First-principles data

Formula & Space group & System & Functional & Remark & Result & observed \\
\hline
GeO (germanium monoxide) & Pca21 & - & HSEsol & - & average electron effective mass 0.84 mₑ & - \\
FeTa(110) slab & Pm-3m & 6.4 Å film & r2SCAN meta-GGA & doubtful: it includes the strain energy of another functional's geometry & surface formation energy 2.8 J/m^2 & - \\
RhMnP & P31m & Ru replacing Rh, 1 in 9 & HSE06 hybrid DFT & doubtful: it includes the strain energy of another functional's geometry & energy of substitution 0.2 eV & - \\
W3Si5C8 & Cm & Ga replacing Si (site 5 of 5), 1 in 10 & AM05 & doubtful: it includes the strain energy of another functional's geometry & energy of substitution 1.6 eV & - \\
PtTaS2Se2 & Cm & nanosheet, 1 layer & rVV10 & - & energy of cleavage 0.5 J/m^2 & - \\
Cu2NiRh & R-3m & - & MS-B86bl & - & density of states N(E) averaged over approximately EF ± 0.2 eV 0.983 states/eV per atom; mean Fermi speed 3.433 10⁵ m/s; spin polarization near EF -41.48 %; highest spin magnetic moment among all atomic sites 0.529 μ_B & - \\
Pd2GeO6 & C2/m & - & rVV10 & - & calculated min. direct gap 1.406 eV & - \\
Sc8As3SeS4 & R-3m & - & HSE06 hybrid DFT & - & density of states N(E) averaged over approximately EF ± 0.4 eV 0.331 states/eV per atom & - \\
chalcopyrite silver indium telluride & - & - & DSH & - & calculated largest Eg near the Fermi energy 1.238 eV; calculated E_gap (HOMO-LUMO) 1.238 eV & band gap 1.04 eV \\
Pd2TeSe6 & P-31m & (11-20) surface, 13.4 Å film & HSE06 hybrid DFT & - & calculated bandgap 0.6 eV & - \\
ScInAl2N4 & P3m1 & - & r2SCAN meta-GGA & - & lattice parameter a 3.310 Å; c-axis length 10.69 Å; density ρ 4.414 g/cm^3; mean nearest-neighbor separation 1.946 Å; closest atom–atom distance 1.865 Å & - \\
Pt2PdAu9 & P4/mmm & Cu substituting for Au (site 2 of 4), 1 in 18 & HSE06 hybrid DFT & - & energy of substitution -0.3 eV & - \\
TiHf2SiO8 & I-4m2 & Al replacing Si, 1 in 4 & r2SCAN+D3(BJ)-ATM & - & cell spin magnetic moment 0.998 μ_B; highest spin magnetic moment among all atomic sites 0.144 μ_B & - \\
LaCaSi2(001) slab & Cmcm & 6.6 Å film & HSE06 hybrid DFT & - & density of states N(E) averaged over approximately EF ± 0.2 eV 0.318 states/eV per atom & - \\
MoTa2Ge2Si4 & C2 & - & DFT-LDA & doubtful: it includes the strain energy of another functional's geometry & ΔHf -0.4 eV/atom & - \\
ordered ZnS0.375Se0.375Te0.25 & P3m1 & Bi replacing Te (site 1 of 2), 1 in 6 & TM & - & calculated E_gap (HOMO-LUMO) 0.000 eV & - \\
MoNbHf4C2N4 & P1 & - & r2SCAN meta-GGA & - & volume 11 Å³ per atom & - \\
Zn5NiPd & P4/mmm & Al replacing Zn (14-fold site), 1 in 20 & DFT (PBEsol) & - & density of states N(E) averaged over approximately EF ± 0.4 eV 0.366 states/eV per atom & - \\
Cd8S7Se & P3m1 & neutral Se-on-S antisite (site 1 of 7), 48-atom cell & DFT (PBEsol) & - & calculated largest Eg near the Fermi energy 0.732 eV; calculated E_gap (HOMO-LUMO) 0.732 eV & - \\
Mg3Y3PdAuCu & P3 & neutral Y interstitial, 27-atom cell, from the pure elements & AM05 & doubtful: it includes the strain energy of another functional's geometry & ΔEf 2.7 eV & - \\
FeCsF4 & P4/nmm & - & r2SCAN meta-GGA & not the ground state & highest spin magnetic moment among all atomic sites 4.297 μ_B & - \\
BaTeS3 & Pnma & - & HSE06 hybrid DFT & - & calculated largest Eg near the Fermi energy 2.772 eV; calculated E_gap (HOMO-LUMO) 2.772 eV & - \\
Au3Nb & P4/mmm & Ag replacing Au (next to 8 Au and 4 Nb), 1 in 24 & HSE06 hybrid DFT & - & density of states N(E) averaged over approximately EF ± 0.4 eV 0.451 states/eV per atom & - \\
AlGaScN3 & P63mc & neutral Sc antisite on the Ga site, 36-atom cell, from the pure elements & DFT-LDA & doubtful: it includes the strain energy of another functional's geometry & ΔEf -2.7 eV & - \\